formula	symmetry	system	functional	V/N [Å³/atom]	measured
SnGeTe3	P-31m	-2% biaxial strain in the (0001) plane	r2SCAN+rVV10	31.2	-
tetragonal MgSnSe2	No. 123	-	BEEF-vdW	25.4	-
tetragonal Sc3Cu4	No. 139	+1.6% isotropic strain within the (001) plane	SevenNet-0 (machine-learned potential)	16.7	-
rhombohedral Mg5Mn2Se3Te4	No. 160	-	PBEsol	29.4	-
tetragonal Hf2Cu2PbSiAs2	No. 115	-	HSE06	17.4	-
tetragonal AgCu2HfSe4	No. 121	-	PBEsol	23.1	-
Pt2Si	I4/mmm	-	rMS-RPBEl	15.3	volume = 15.49 Å³/atom (diffraction)
tetragonal CoPd5Si3	No. 119	-	vdW-DF-cx	14.7	-
monoclinic Tl2Ga2S3Te	No. 6	-	r2SCAN	25.9	-
hexagonal CuCNS	No. 186	uniaxial [11-20] strain of -3%	r2SCAN	16.7	unstrained CuCNS (Pbca): volume = 16.53 Å³/atom (diffraction)
monoclinic Mg2BeCd2HgS6	No. 6	-	PET-OMat-S (machine-learned potential)	23.0	-
cubic Na2Se	No. 224	-	TM	40.1	Na2Se (Fm-3m): volume = 26.31 Å³/atom (diffraction)